First-principles data

Task: estimate the PET-OMat-S+D3(BJ) (machine-learned potential) result for InGa₃S₄ in Cm, monoclinic.
Answer: cell volume per atom 22.5 Å³/atom

Q: What does HSE give for the (10-10) surface of In3PAs2 in P-3m1 (6.8 Å film)?
A: The calculated bandgap is 0.00 eV.
As measured, bulk In3PAs2 (alloy, F-43m) has a band gap of 0.7 eV (0 K, transmission edge and photoluminescence).

Task: estimate the r²SCAN result for K₂TiF₅ in Immm, orthorhombic.
Answer: E_form -3.40 eV atom⁻¹

Task: estimate the HSE06+D3(BJ) result for an atomically thin sheet of ZrCl in P3̄m1, trigonal (1 layer).
Answer: N(E) within ~0.2 eV of EF 0.486 states/eV per atom

Q: What does MACE-MPA-0 (machine-learned potential) give for BaFeSi₃ in I4mm, tetragonal (remark: without LO-TO splitting)?
A: The top zone-centre optical mode is 317 1/cm.

Task: estimate the HISS result for a (100) slab of KGeF₃ (about 14 Å thick (on the ordered crystal's own axes), with Rb for the outermost K).
Answer: ionization energy 5.86 eV

Q: What does PET-OMat-S (machine-learned potential) give for the (100) facet of Ga₅P₂Sb₃ in Imm2, orthorhombic (6.2 Å film)?
A: The surface energy is 0.51 J/m2.

Q: What does r²SCAN give for Pt₂AsN₃ in P2₁, monoclinic (remark: doubtful: it includes the strain energy of another functional's geometry)?
A: The E_form is 0.43 eV atom⁻¹.